## CoWGe2Si2 (P4/mmm)
PBEsol results
density of states within about 0.4 eV of the Fermi level: 0.365 states/eV per atom

## Ru2BaAs2, thin film exposing the (101) face, thickness ≈ 8 Å, indices referred to the ordered cell, Bi substituted for the outermost As
WC results
density of states within about 0.2 eV of the Fermi level: 0.970 states/eV per atom

## Ga3Al2As4Sb (C2)
LDA results
calculated band gap: 0.40 eV

## CuCoF6 (R-3)
r2SCAN+rVV10 results
remark: doubtful: the run may have ended in a false, metastable or unconverged electronic or spin state
density of states within about 0.4 eV of the Fermi level: 0.396 states/eV per atom
spin polarisation near the Fermi level: -74.62 %

## InPd4Ca2Sb3 (P-4m2), neutral Sb on the Ca site (Sb(Ca)), 30-atom supercell, elemental reference states
PET-OMAD-S (machine-learned potential) results
formation energy: 2.71 eV

## MoW8Nb2 (C2/m), (001)-oriented surface, 20.5 Å thick layer
r2SCAN+SOC results
calculated band gap: 0.00 eV

## NiCo2Rb2S4 (Fmmm), (110)-oriented surface, 4.9 Å thick layer
HSE12s results
electron affinity: 2.38 eV

## Ni2Nb2GeSi (P4mm), neutral He in an interstitial position (He(i)), 24-atom supercell, elemental reference states
AM05 results
remark: doubtful: it includes the strain energy of another functional's geometry
formation energy: 3.88 eV

## Al2ZnSc3 (P4/mmm), (110)-oriented surface, 4.6 Å thick layer
PBEsol results
remark: doubtful: the cells may differ in a second way, such as a distortion that only some of them made, so their differences needn't come from the stated change
surface energy: 1.43 J/m2

## delafossite AlAgO2 (R-3m), B at the Al position (B(Al)), 1 out of 7
WC results
calculated widest gap near the Fermi level: 1.175 eV
calculated gap between filled and empty levels: 1.175 eV
expt.: undoped AlAgO2 (3-layer polytype, R-3m): band gap 3.2 eV (powder, diffuse reflectance)

## BiBa2Sb3 (C2/m)
PBEsol results
volume: 32.6 Å³/atom

## Pd2AuSi4 (R-3m), (11-20) surface, 9.7 Å film
HSE06 results
calculated band gap: 0.00 eV

## La3AuS6 (P-1), (110) surface, 14.2 Å film
r2SCAN+SOC results
remark: doubtful: it includes the strain energy of another functional's geometry
surface energy: 0.58 J/m2

## AlNiPt2Co2 (P4mm)
PET-OMat-S (machine-learned potential) results
shear modulus (Hill average): 82.64 GPa
Young's modulus (Hill average): 213.6 GPa
elastic constant C11: 294.7 GPa
elastic constant C12: 85.69 GPa
elastic constant C13: 146.5 GPa
elastic constant C33: 202.5 GPa

## Ga6Y2La (P-31m)
MGGAC results
density of states within about 0.4 eV of the Fermi level: 0.385 states/eV per atom

## RbK₂H₂F (I4/mmm), neutral Rb on the K site, calculated in a cell of 30 atoms
r²SCAN results
mean outward shift of the defect site's first shell of neighbours: 0.071 Å
largest shift of a host atom: 0.083 Å

## AsO2, Se substituting for O (site 1 of 3) in a sheet, 1 in 16
r²SCAN results
remark: doubtful
electron affinity: 4.15 eV

## rock-salt ScS (Fm-3m)
PBEsol results
Poisson's ratio (Hill average): 0.277
longitudinal speed of sound in a polycrystal: 7.091 km/s
transverse speed of sound in a polycrystal: 3.937 km/s
elastic Debye temperature: 506.7 K

## anti-NiAs-type NbN, Zn at the Nb position (Zn(Nb)), 1 out of 18
PBEsol results
density of states within about 0.4 eV of the Fermi level: 0.269 states/eV per atom

## ZrHf4BN4 (I4/m)
PET-MAD-S 1.6 (machine-learned potential) results
shear modulus (Hill average): 157.1 GPa
Young's modulus (Hill average): 377.8 GPa
elastic constant C11: 459.4 GPa
elastic constant C12: 97.78 GPa
elastic constant C13: 70.84 GPa
elastic constant C33: 507.1 GPa

## Ga4Pd2RhBa (R-3m), neutral Ba self-interstitial (Ba(i)), 32-atom supercell, elemental reference states
r²SCAN results
formation energy: 3.27 eV

## AlGaInAs3 (P3m1), neutral As vacancy (V(As)) (next to 3 Al and 1 In), 24-atom supercell, elemental reference states
WC results
remark: doubtful: it includes the strain energy of another functional's geometry
formation energy: 3.21 eV

## NiCoBaP2 (I-4m2), (100)-oriented surface, 5.7 Å thick layer
HSE06 results
work function: 3.61 eV

## Zn8LaMg4 (C2/m), Mn at the Mg position (Mn(Mg)), 1 out of 8
r²SCAN results
density of states within about 0.4 eV of the Fermi level: 0.306 states/eV per atom
spin polarisation near the Fermi level: -9.91 %
net spin moment of the cell: 4.087 μB
largest spin moment on one atom: 4.181 μB